Computed values

gallium mononitride (GaN) by r2SCAN+D3(BJ) → calculated lowest direct bandgap 2.412 eV; vs lab value: band gap = 3.42 eV (wurtzite, 300 K)
orthorhombic Hf3WO8 in Pmmm, orthorhombic, under biaxial strain of +2% in the (001) plane by CHGNet 0.3.0 (machine-learned potential) → E_strain 7.556 meV atom⁻¹, mean in-plane normal stress in the tension-positive convention 5.487 GPa
NiAs-type molybdenum mononitride in P6_3/mmc, hexagonal by PBE → DOS within ~0.2 eV of E_F 0.487 states/eV per atom, mean carrier speed at the Fermi energy 6.836 10⁵ m/s
tetragonal CoNiSnSi in P4mm, tetragonal, under biaxial strain of -1% in the (001) plane by PET-OMat-S (machine-learned potential) → volume per atom 14.0 A^3/atom
cubic scandium orthoaluminate (ScAlO3) in Pm-3m, cubic by MACE-MPA-0 (machine-learned potential) (remark: without LO-TO splitting) → ω_max(Γ) 845 cm⁻¹
tetragonal MgPb2TeO6 in P4/mmm, tetragonal, ordered, space group P4/mmm, 67% unlike pairs by PET-OMat-S (machine-learned potential) → energy relative to the Fm-3m ordering 108.9 meV atom⁻¹
Eu2RhHg2Ge5 in Ibam by PBE+U → heat of formation -0.35 eV atom⁻¹
tetragonal CoNiSi4 in P4/mmm, tetragonal by PBE → lowest q = 0 optical phonon frequency ν_opt (minus sign if imaginary) 172.1 cm⁻¹
orthorhombic MoReS3Se in Pmm2, orthorhombic, under biaxial strain of -0.8% in the (010) plane by optB88-vdW → DOS within ~0.4 eV of E_F 0.424 states/eV per atom
tetragonal NiCu in I4_1/amd, tetragonal by LAK (remark: doubtful) → DOS within ~0.2 eV of E_F 1.063 states/eV per atom
orthorhombic Nb2W3 in Fmmm, orthorhombic by PET-MAD-S 1.6 (machine-learned potential) → heat of formation -0.04 eV atom⁻¹
hexagonal AlCu in P-6m2, hexagonal by LDA → volume per atom 12.8 A^3/atom; vs lab value: AlCu (C2/m): volume = 14.03 Å³/atom (diffraction)